First-principles data

- LuTiGa (P4/nmm): DFT (LDA) formation energy -0.43 eV atom⁻¹
- Ti4CN3 (Pmmm), on the lattice of Hf4CN3: DFT-r2SCAN average DOS within approximately ±0.2 eV of the Fermi level 0.510 states/eV per atom
- BiNbO4 (Cmc21), +2% biaxial strain in the (001) plane: PET-OMAD-S (machine-learned potential) strain energy Es 7.655 meV/atom, average in-plane normal stress (+ tensile, − compressive) 4.434 GPa
- BaAsH (P21/m, No. 11): DFT-PBEsol frequency of the lowest Γ-point optical mode (negative values denote imaginary frequencies) 48.02 1/cm
- Ir2In2B (Immm, No. 71), at 3 GPa: DFT-r2SCAN frequency of the lowest Γ-point optical mode (negative values denote imaginary frequencies) 80.25 1/cm
- rock-salt InSe, +2.25% biaxial strain in (001), no Poisson relaxation: TPSS average DOS within approximately ±0.2 eV of the Fermi level 0.520 states/eV per atom, average Fermi velocity 7.891 10⁵ m/s, strain energy Es 8.398 meV/atom, average in-plane normal stress (+ tensile, − compressive) 2.207 GPa
- RbHgBiF6 (P312, No. 149): DFT-PBEsol average high-frequency dielectric constant 2.494, direction-averaged n(0) 1.579, optical anisotropy Δn (ne − no) -0.189
- Rb2HfCl6 (R-3, No. 148): DFT-r2SCAN theoretical band-gap energy 4.57 eV
- CrTaAs2 (P-3m1, No. 164): r2SCAN+rVV10 net spin moment 0.00 μB per atom
- Cd4ZnS5 (I-4m2, No. 119): PET-OMAD-S (machine-learned potential) frequency of the lowest Γ-point optical mode (negative values denote imaginary frequencies) 41.53 1/cm, lattice thermal conductivity at room temperature, averaged over x, y and z 9.756 W m-1 K-1, κL perpendicular to c at room temperature 10.63 W m-1 K-1, mean phonon thermal conductivity κph at room temperature, excluding phonon-isotope scattering 10.12 W m-1 K-1
- Zr2Hf3Ir (R-3m, No. 166): DFT-PBEsol average DOS within approximately ±0.2 eV of the Fermi level 0.960 states/eV per atom, modulus of rigidity (Hill average) 60.07 GPa, Hill-averaged Young's modulus 156.8 GPa, single-crystal elastic constant C11 198.5 GPa, single-crystal elastic constant C12 74.86 GPa, single-crystal elastic constant C13 107.5 GPa
- Zn6TaV3O16 (Cm): DFT-PBEsol hole effective mass (harmonic mean over directions) 1.644 m_0, modulus of rigidity (Hill average) 44.45 GPa, Hill-averaged Young's modulus 118.9 GPa, maximum phonon frequency at Γ (simulation cell) 872.7 1/cm, formation energy referenced to the Cmce phases of Zn3V2O8 and Zn3Ta2O8 -0.477 meV/atom, Poisson's ratio (Voigt–Reuss–Hill average) 0.337
- MoGeO2 (C2/m, No. 12), -2% isotropic strain within the (010) plane: DFT-HSE06 (remark: without LO-TO splitting) highest phonon wavenumber at q = 0 (without LO–TO splitting) 639 1/cm
- RbCdCl3 (P63/mmc, No. 194): DFT-r2SCAN formation energy -1.74 eV atom⁻¹; vs experiment: RbCdCl3 (Pnma): formation enthalpy -856.3 kJ/mol, or -1.775 eV per atom (by solution calorimetry)
- MgLuY (I4mm), on the lattice of MgLaY: DFT-HSE06 average Fermi velocity 3.178 10⁵ m/s
- rock-salt LiBr (Fm-3m, No. 225): DFT-PBEsol average volume per atom 19.8 Å3/atom; vs experiment: volume 20.81 Å³/atom (diffraction)
- NaRuF6 (P312, No. 149): DFT-HSE06 formation energy -2.22 eV atom⁻¹
- Mg4TeS3 (P-43m): DFT-r2SCAN average volume per atom 25.0 Å3/atom
- Mg3Rh2CuIn3 (P-62m, No. 189): DFT-HSE06 (remark: without LO-TO splitting) highest phonon wavenumber at q = 0 (without LO–TO splitting) 273 1/cm
- TiRuPtAl (I-4m2): HISS theoretical band-gap energy 0.00 eV
- CdI2-type HfS2, uniaxial [1-100] strain of +3%: GW (G0W0 from HSE06) theoretical band-gap energy 2.19 eV; vs experiment: unstrained HfS2 (1T octahedral layered, P-3m1): band gap 1.96 eV
- Sn3Pb6Si (R3m, No. 160): DFT-HSE06 average DOS within approximately ±0.2 eV of the Fermi level 0.178 states/eV per atom
- PtCu2 (Fm-3m), on the lattice of PtAl2: DFT-HSE06 average DOS within approximately ±0.2 eV of the Fermi level 0.282 states/eV per atom, average Fermi velocity 4.115 10⁵ m/s
- Au3VSe4 (P-43m, No. 215): PET-MAD-S 1.6 (machine-learned potential) (remark: without LO-TO splitting) highest phonon wavenumber at q = 0 (without LO–TO splitting) 278 1/cm
- LiNa3I4 (I-42m, No. 121): DFT-PBEsol electron effective mass 0.34 m_0
- Co3IrPt8 (C2/m, No. 12): DFT-r2SCAN formation energy referenced to the Immm phases of IrPt2 and CoPt2 -22.51 meV/atom, Poisson's ratio (Voigt–Reuss–Hill average) 0.317, longitudinal wave speed cL in a polycrystal 4.590 km/s, polycrystalline transverse sound velocity 2.377 km/s, Debye temperature derived from elastic moduli 326.1 K
- Pt4Al3GaGe4 (P-43m, No. 215): DFT-r2SCAN formation energy -0.64 eV atom⁻¹
- AuSi (Pnma, No. 62): TPSS average DOS within approximately ±0.2 eV of the Fermi level 0.433 states/eV per atom
- B2 VRu (Pm-3m), -3% biaxial strain in the (111) plane: DFT-PBEsol (remark: without LO-TO splitting) highest phonon wavenumber at q = 0 (without LO–TO splitting) 137 1/cm
- Pb4ZnS3Se2 (I4mm, No. 107): PET-OMat-S (machine-learned potential) frequency of the lowest Γ-point optical mode (negative values denote imaginary frequencies) -110.3 1/cm
- MgZrRhAl (F-43m): B3LYP theoretical minimum direct energy gap 1.892 eV
- hexagonal HfB2: optB88-vdW average volume per atom 9.9 Å3/atom; vs experiment: volume 9.90 Å³/atom (diffraction)